| formula | space group | case | functional | remark | result | lab value |
|---|---|---|---|---|---|---|
| lithium lanthanum arsenide Li<sub>3</sub>LaAs<sub>2</sub> | P-3m1, no. 164 | (10-10) surface, slab thickness = 14.9 Å | HSE12s | - | calculated bandgap energy 0.81 eV | - |
| strontium calcium indium nitride Sr<sub>2</sub>CaInN | P4/mmm, no. 123 | Sr-site Pb (PbSr), substituted fraction x = 1/16 | MACE-MPA-0 (machine-learned potential) | - | substitution energy 0.49 eV | - |
| W-Ru-Ni compound W<sub>2</sub>RuNi | - | (100) thin film, thickness ≈ 8 Å, indexed as {110} in the underlying tetragonal cell, Co substituted for the outermost Ni | hybrid DFT (HSE06) | - | calculated bandgap energy 0.00 eV | - |
| Sr-Pd-Zn-Sn compound SrPdZnSn<sub>2</sub> | P4/nmm, no. 129 | (100) surface, slab thickness = 9.1 Å | hybrid DFT (HSE06) | - | vacuum work function 3.96 eV | - |
| V-Mo compound VMo | Pm-3m, no. 221 | (110) surface, slab thickness = 12.9 Å | DFT (r2SCAN) | - | ⟨d<sub>NN</sub>⟩ 2.606 Å; vertical distance between the film's topmost and bottommost nuclei 10.78 Å; shortest interatomic contact 2.552 Å | - |
| Mg-Ir-Rh-In compound Mg<sub>3</sub>Ir<sub>2</sub>RhIn<sub>3</sub> | P-62m, no. 189 | neutral missing In atom (VIn), 27-atom simulation cell | HSE12 | - | DOS near E<sub>F</sub> (about ±0.4 eV) 0.306 states/eV per atom | - |
| Ta8NbV5 | Pm | - | DFT (r2SCAN) | - | calculated bandgap energy 0.00 eV | - |
| MgCuS2 | P3m1 | (11-20) surface, 3.8 Å film | DFT (PBEsol) | - | surface formation energy 0.39 J/m² | - |
| Fe-Pd-Cu compound FePd<sub>3</sub>Cu | Cmcm, no. 63 | (010) surface, slab thickness = 8.9 Å | PET-OMat-S (machine-learned potential) | - | surface formation energy 1.45 J/m² | - |
| Ga2Al2BAs5 | R3m | (11-20) surface, 7.8 Å film | HISS | - | IP 5.80 eV | - |
| K2InBiCl6 | R3 | Sr substituting for K (site 2 of 2), 1 in 8 | PET-OMat-S (machine-learned potential) | - | substitution energy -1.07 eV | - |
| Pt-Ag compound Pt<sub>7</sub>Ag<sub>5</sub> | C2/m, no. 12 | neutral missing Pt atom (VPt) (next to 6 Ag and 6 Pt), 36-atom simulation cell | MS1 | - | DOS near E<sub>F</sub> (about ±0.4 eV) 0.717 states/eV per atom | - |
| Ta-Rh compound Ta<sub>4</sub>Rh<sub>5</sub> | I4/mmm, no. 139 | - | PET-OMat-S (machine-learned potential) | doubtful: the cell is unstable against strain in DFT | compression modulus 230 GPa | - |
| sodium hexafluorozirconate (Na<sub>2</sub>ZrF<sub>6</sub>) | P-31m, no. 162 | neutral interstitial O atom (O<sub>i</sub>), 27-atom simulation cell, with respect to the elemental phases | DFT (PBEsol) | - | formation enthalpy 2.65 eV | - |
| Sc-Pd-Cu-Sn compound ScPdCuSn | F-43m, no. 216 | - | DFT (PBEsol) | - | lowest zone-center optical phonon frequency (negative if imaginary) 99.48 1/cm | - |
| erbium manganese silicide ErMn<sub>2</sub>Si<sub>2</sub> | I4/mmm, no. 139 | - | r2SCAN+SOC | - | DOS near E<sub>F</sub> (about ±0.2 eV) 0.592 states/eV per atom; maximum local spin moment 2.749 Bohr magnetons; maximum absolute site-resolved orbital moment m<sub>orb</sub> 1.036 Bohr magnetons | ordered moment = 8.9 μB (for Er, 1.8 K, neutron powder diffraction) |
| magnesium cadmium zinc sulfide Mg<sub>2</sub>CdZnS<sub>4</sub> | I-42m, no. 121 | Cd-site Ga (GaCd), substituted fraction x = 1/4 | DFT (PBEsol) | - | substitution energy 1.03 eV | - |
| AlGa<sub>7</sub>Se<sub>7</sub>S | P3m1, no. 156 | Ga-site Ge (GeGa) (site 4 of 7), substituted fraction x = 1/21 | r2SCAN+D3(BJ) | - | calculated gap between the highest occupied and lowest unoccupied levels 0.000 eV | - |
| HfPTe | Immm, no. 71 | - | hybrid DFT (HSE06) | - | calculated bandgap energy 0.00 eV | - |
| K2TlAsCl6 | R3 | neutral Tl interstitial, 30-atom cell | DFT (r2SCAN) | - | largest displacement magnitude among host-lattice atoms 1.609 Å | - |
| SnHfS<sub>2</sub>Te<sub>2</sub> | P2/m, no. 10 | freestanding sheet, 1L nanosheet | r2SCAN+D3(BJ) | - | ⟨d<sub>NN</sub>⟩ 2.661 Å; thickness d from the bottommost to the topmost atom 3.768 Å; a 3.763 Å; unit cell dimension b 6.720 Å | - |
| Ca2AgAl7 | C222 | Zn substituting for Al (site 4 of 5), 1 in 21 | DFT (PBEsol) | - | a 5.934 Å; unit cell dimension b 5.951 Å; unit-cell edge length c 11.43 Å; mean distance between the dopant and its 5 nearest neighbours 2.567 Å; per-atom volume change ΔV/V<sub>0</sub> -0.957 % | - |
| Co2Ga3Sn | Fmm2 | - | AM05 | - | DOS near E<sub>F</sub> (about ±0.4 eV) 0.632 states/eV per atom | - |
| potassium iron molybdenum oxide KFeMo<sub>2</sub>O<sub>8</sub> | P-3m1, no. 164 | - | vdW-DF2 | - | magnetic moment per atom 0.42 μB/atom | - |
| Br<sub>2</sub>ICl | C2/m, no. 12 | - | PBEsol+D3(BJ) | - | CBM effective mass 1.29 m0 | - |
| Ga6Se5S | - | sheet | DFT (LDA) | - | calculated largest eigenvalue gap in the neighborhood of the Fermi level 1.826 eV; calculated gap between the highest occupied and lowest unoccupied levels 1.826 eV | - |
| niobium tungsten molybdenum boride NbW<sub>2</sub>MoB<sub>4</sub> | Amm2, no. 38 | B-site Ga (GaB) (site 1 of 3), substituted fraction x = 1/12 | LAK | - | DOS near E<sub>F</sub> (about ±0.4 eV) 0.368 states/eV per atom | - |
| Sr<sub>2</sub>TeI<sub>2</sub> | P-3m1, no. 164 | Te-site Sb (SbTe), substituted fraction x = 1/7 | r2SCAN+D3(BJ) | doubtful | maximum local spin moment 0.520 Bohr magnetons | - |
| cesium mercury indium chloride CsHgInCl<sub>6</sub> | P312, no. 149 | (11-20) surface, slab thickness = 10.1 Å | hybrid DFT (HSE06) | - | surface formation energy 0.08 J/m² | - |
| Cs3CdCl5 | I4/mcm | neutral Cs vacancy (8-fold site), 36-atom cell | AM05 | doubtful: the moment doesn't fit the electron count, so bands are partly filled on this k-mesh | net spin magnetization integrated over the cell 0.680 Bohr magnetons; maximum local spin moment 0.282 Bohr magnetons | - |
| Sr-Pd-Bi compound SrPd<sub>2</sub>Bi | Pna2<sub>1</sub>, no. 33 | (010) surface, slab thickness = 9.7 Å | DFT (r2SCAN) | - | DOS near E<sub>F</sub> (about ±0.2 eV) 0.488 states/eV per atom | - |
| niobium vanadium germanide Nb<sub>4</sub>VGe<sub>3</sub> | I4/mcm, no. 140 | - | hybrid DFT (HSE06) | doubtful: it includes the strain energy of another functional's geometry | ΔE<sub>f</sub> -0.61 eV/atom | - |